* cubic In4ZnMgO8 (F-43m): optPBE-vdW electron band mass 0.22 m0
* tetragonal PtMn2Ge (P4/mmm): HSE06 calculated band gap 0.0 eV
* orthorhombic PdNO2F6 (Cmmm), at 1.5 gigapascals: r2SCAN total magnetic moment per atom 0.1 μ_B/atom
* TiV2Rh9 (P-3m1): HSE06 volume per atom 13 Å³/atom
* tetragonal NbLaO4 (I4_1/amd): r2SCAN+rVV10 volume per atom 16 Å³/atom; vs expt.: NbLaO4 (C2/c): volume 13.85 Å³/atom (diffraction)
* orthorhombic CoPS (Pmn2_1): r2SCAN minimum optical phonon frequency ω_min at the Γ point (imaginary modes negative) 204.6 cm^-1
* orthorhombic MoNbSi4C6 (Pmm2): LDA density of states N(E) averaged over approximately EF ± 0.4 eV 0.304 states/eV per atom
* tetragonal MgTe (P4_2/mnm), at 0.5 gigapascals: PBEsol one-third of the trace of the high-frequency dielectric tensor 5.359, long-wavelength index of refraction (isotropic average) 2.315, birefringence (ne − no) 0.000
* tetragonal Ag2MgGeS4 (I-42m): vdW-DF2 volume per atom 25 Å³/atom
* monoclinic Al3Sc3N2O6 (C2/m): MACE-MPA-0 (machine-learned potential) bulk modulus B 167 GPa
* hexagonal SrBaPH (P6_3mc): TASK calculated band gap 3.0 eV
* cubic ZrRaO3 (Pm-3m): r2SCAN+D3(BJ)-ATM minimum optical phonon frequency ω_min at the Γ point (imaginary modes negative) 122.4 cm^-1, one-third of the trace of the high-frequency dielectric tensor 4.558, long-wavelength index of refraction (isotropic average) 2.135, birefringence (ne − no) 0.000
* tetragonal AlInAg2Cu2Zr2 (P-4m2): PBEsol electrical resistivity at 300 K 24 μΩ·cm
* orthorhombic BiIrTe (Pca2_1): BEEF-vdW (remark: doubtful: the gap is so narrow that the bands may be inverted) orientationally averaged effective hole mass (harmonic average) 0.248 m0
* tetragonal Mo4W5 (I4/mmm): EAM (force field) volume per atom 16 Å³/atom
* rhombohedral AlGa3BP5 (R3m): HSE06 (remark: doubtful: it includes the strain energy of another functional's geometry) enthalpy of formation -0.4 eV atom⁻¹